crystal & symmetry & case & method & remark & result & measured \\
\hline
CuMo & Pmma & - & DFT-HSE06 & - & calculated VBM–CBM gap 0.0 eV & - \\
AuClCs$_2$ & Fm$\bar{3}$m & - & DFT-PBEsol & - & ε(0) 10 & - \\
ordered Cs$_{0.5}$Rb$_{0.5}$Al$_{0.5}$In$_{0.5}$O$_2$ & P2/m & - & DFT-PBEsol & - & m$_e$* 0.33 m₀ & - \\
cotunnite HfO2 & Pnma & -3% uniaxial strain along [010] & DFT-PBEsol & without LO-TO splitting & highest phonon wavenumber at q = 0 (without LO–TO splitting) 700 cm-1 & unstrained HfO2 (P21/c): highest zone-centre phonon 773 cm⁻¹ (Raman scattering) \\
F$_4$LuS$_4$Sc$_3$ & I4mm & - & DFT-PBEsol & - & volume per atom 14 Å^3/atom & - \\
ordered Cd$_{0.8}$Hg$_{0.2}$S$_{0.8}$Se$_{0.2}$ & R3m & - & DFT-r2SCAN & without LO-TO splitting & highest phonon wavenumber at q = 0 (without LO–TO splitting) 292 cm-1 & - \\
F$_5$GaLi$_2$ & P4/mmm & - & DFT-r2SCAN & without LO-TO splitting & highest phonon wavenumber at q = 0 (without LO–TO splitting) 702 cm-1 & - \\
calcium metatantalate (CaTa$_2$O$_6$) & C2/m & - & DFT-PBEsol & without LO-TO splitting & highest phonon wavenumber at q = 0 (without LO–TO splitting) 846 cm-1 & - \\
AlSb3Nb4O16 & P1 & - & r2SCAN+D3(BJ) & - & orientationally averaged electronic relative permittivity ε$_r$,∞ 4.820; n$_{avg}$ (long-wavelength limit, mean over directions) 2.195 & - \\
GaGeV$_4$ & P4/mmm & -1% biaxial strain in the (001) plane & DFT-r2SCAN & - & D(E) averaged from about 0.2 eV below to about 0.2 eV above E$_F$ 0.693 states/eV per atom; elastic strain energy 2.802 meV atom⁻¹; direction-averaged in-plane stress σ$_{ip}$ (positive for tension) -3.498 GPa & - \\
CdK$_2$Te$_4$Th & P2/m & - & DFT-r2SCAN & - & lattice parameter a 7.901 Å; cell parameter along the b axis 4.530 Å; c-axis length 8.655 Å; crystallographic density D$_x$ 5.290 g/cm³; mean distance to the closest neighbouring atom 3.188 Å; β (conventional cell) 109.0 degrees & - \\
Sn2SiGe2 & R3m & - & DFT-HSE06 & - & volume per atom 27 Å^3/atom & - \\